According to HSE06 on r2SCAN geometries, hexagonal aluminum nitride in P63mc, #186 (hexagonal wurtzite, shear plane (10-10), shear direction [-12-10], cell otherwise free to deform) (remark: on a coarse k-mesh that may miss the band edges) has a band-gap energy at the highest point of the r2SCAN stress–strain curve of 4.89 eV. According to dielectric-dependent range-separated hybrid r2SCAN, free-standing monolayer PdS2 (pentagonal) has a calculated bandgap energy (E_g) of 2.76 eV. According to HSE06 on r2SCAN geometries, cubic silicon in Fd-3m, #227 ((100) biaxial tension, equal in-plane strains, zero out-of-plane normal stress) (remark: on a coarse k-mesh that may miss the band edges) has a band-gap energy at the highest point of the r2SCAN stress–strain curve of 0.00 eV. At the r2SCAN meta-GGA level, an ordered alloy with Si on 1 of 8 Ge sites in Ge in Fd-3m (neutral Ge7Si cell of symmetry P-43m, in tension along [111], other stresses relaxed) (remark: on a k-mesh that may miss the band edges) shows a calculated bandgap between the highest occupied and lowest unoccupied states when strained 12.5% in tension (zero if the guest species contributes free carriers) of 0.00 eV, a calculated bandgap between the highest occupied and lowest unoccupied states when strained 15% in tension (zero if the guest species contributes free carriers) of 0.00 eV, a calculated bandgap between the highest occupied and lowest unoccupied states when strained 17.5% in tension (zero if the guest species contributes free carriers) of 0.00 eV, a calculated bandgap between the highest occupied and lowest unoccupied states when strained 20% in tension (zero if the guest species contributes free carriers) of 0.00 eV and a calculated bandgap between the highest occupied and lowest unoccupied states when strained 22.5% in tension (zero if the guest species contributes free carriers) of 0.00 eV. According to PBEsol on rescaled r2SCAN geometries, a freestanding (112) thin film (t = 0.45 nm) of tetragonal niobium arsenide in I41md, #109 (4 atomic planes, top and bottom surfaces differ, upper one terminated by Nb) has a calculated energy gap of 0.06 eV. In the lab, undoped NbAs (I41md) shows a band gap of 0 eV (metallic, no gap). At the r2SCAN meta-GGA level, cubic gallium arsenide in F-43m, #216 (shear plane (110), shear direction [001], remaining stresses zero) (remark: on a k-mesh that may miss the band edges) shows a calculated bandgap under a shear strain of 35% of 0.00 eV. At the HSE06 on r2SCAN geometries level, Al2O3 in R-3c (corundum-type structure, in shear on (01-12) along [0-111], other stresses relaxed) (remark: on a coarse k-mesh that may miss the band edges) shows a band-gap energy at the highest point of the r2SCAN stress–strain curve of 7.08 eV. According to HSE06 on r2SCAN geometries, an ordered alloy with Al on 1 of 2 Ga sites in GaN in P63mc (wurtzite structure, neutral GaAlN2 cell of symmetry P3m1, Al fills whole (0001) planes, in tension along [0001], other stresses relaxed) (remark: on a coarse k-mesh that may miss the band edges) has a bandgap between the highest occupied and lowest unoccupied states at the maximum of the r2SCAN stress–strain curve (zero if the guest species contributes free carriers) of 2.38 eV. At the r2SCAN meta-GGA level, cubic aluminum arsenide in F-43m, #216 (under [111] uniaxial tensile stress) (remark: on a k-mesh that may miss the band edges) shows a calculated band-gap energy at 12.5% tensile elongation of 0.93 eV, a calculated band-gap energy at 15% tensile elongation of 0.67 eV, a calculated band-gap energy at 17.5% tensile elongation of 0.51 eV, a calculated band-gap energy at 18.8% tensile elongation of 0.48 eV and a calculated band-gap energy at 20% tensile elongation of 0.48 eV. According to HSE06 on r2SCAN geometries, cubic indium phosphide in F-43m, #216 (under uniaxial strain perpendicular to (111), in-plane lattice parameters fixed) (remark: on a coarse k-mesh that may miss the band edges) has a band-gap energy at the highest point of the r2SCAN stress–strain curve of 0.30 eV. According to HSE06 hybrid DFT, the Σ3 (11-1)/(-1-15)[1-10] asymmetric tilt grain boundary in diamond-cubic C (remark: from thin grains and few k-points, so it can be tenths of an eV off; the two grains' band edges are offset, which narrows the gap; a lower structure may exist; the boundary was relaxed in a higher electronic state) has a calculated energy gap E_g of 2.62 eV, a highest occupied level vs. bulk VBM of -0.07 eV and a lowest empty level relative to the bottom of the bulk conduction band of -2.71 eV. At the HSE06 on r2SCAN geometries level, monoclinic gallium oxide in C2/m, #12 (beta gallium oxide type, a longest, b shortest, beta = 104 deg, shear loading on (100) parallel to [001], all other strains free to relax) (remark: on a coarse k-mesh that may miss the band edges) shows a band-gap energy at the highest point of the r2SCAN stress–strain curve of 3.35 eV. According to r2SCAN meta-GGA, monoclinic hafnium oxide in P21/c, #14 (baddeleyite structure, a < b < c, β = 100°, (110)[00-1] shear, all other stress components relaxed) (remark: on a k-mesh that may miss the band edges) has a calculated bandgap under a shear strain of 11.3% of 4.41 eV and a calculated bandgap under a shear strain of 12.2% of 4.47 eV. At the r2SCAN meta-GGA level, decohesion between adjacent (01-12) planes in hexagonal silicon carbide in P63mc, #186 (polytype 4H, one plane's atoms split between the two cleavage faces, C termination on each) (remark: may depend on the slab's thickness; this cut was chosen for its relaxed work, and a flat one may break fewer bonds; on a k-mesh that may miss the band edges) shows a calculated electronic band gap (cleaved without relaxation, surfaces far apart) of 0.17 eV. At the HSE06 on r2SCAN geometries level, hexagonal silicon nitride in P63/m, #176 (beta-Si3N4 lattice, stretched by the same strain along two orthogonal axes in (11-20), thickness free to change) (remark: past the first instability in r2SCAN; on a coarse k-mesh that may miss the band edges) shows a band-gap energy at the highest point of the r2SCAN stress–strain curve of 1.60 eV.